First-principles data

crystal & space group & case & measured & method & mean atomic volume [A^3/atom] \\
\hline
Fe₂O₃ & R3̄c & +1% uniaxial strain along [1-100] & unstrained Fe2O3 (R-3c): volume 10.06 Å³/atom (diffraction) & rigid-ion Morse (force field) & 9.5 \\
Sn₇Si & Cm & -0.75% biaxial strain in the (001) plane & - & GGA-PBEsol & 32.4 \\
beta-Ge3N4 & P63/m & - & - & GGA-PBE & 12.7 \\
Hf5SiN8 & R-3m & at 15 GPa & - & GGA-PBEsol & 11.5 \\
Rb₂MnGe₂O₆ & C222₁ & - & - & PBE+U & 17.8 \\
Pb₂STe & R3̄m & - & - & PET-OMAD-S (machine-learned potential) & 29.4 \\
FeNi₂ & I4/mmm & +2.4% biaxial strain in the (001) plane & - & r²SCAN & 11.2 \\
In2AlP3 & I-4m2 & - & - & PW91 & 24.3 \\
CaAl2Si2-type BaCd2As2 & P-3m1 & - & - & GGA-PBEsol & 26.7 \\
beta-Ti & - & - & volume 17.68 Å³/atom (298 K, diffraction) & LAK & 18.8 \\
In3P2As & I-4m2 & +0.8% biaxial strain in the (100) plane & - & GGA-PBEsol & 26.6 \\
Mo₃P & I4̄2m & +0.8% uniaxial strain along [100] & unstrained Mo3P (I-42m): volume 14.46 Å³/atom (173 K, diffraction) & GGA-PBEsol & 14.3 \\